First-principles data

SCAN0 gives tetragonal InGa3N4 (No. 115) ([100] axis strained uniaxially by +1.5%) a theoretical smallest direct gap of 2.860 eV. In experiments on InGa3N4 (alloy, P63mc), the band gap is 2.55 eV (film, 105 nm, 295 K, optical transmission). DFT-PBEsol gives MgPbSn2S3Se (Pm) a volume of 24 Å³ per atom.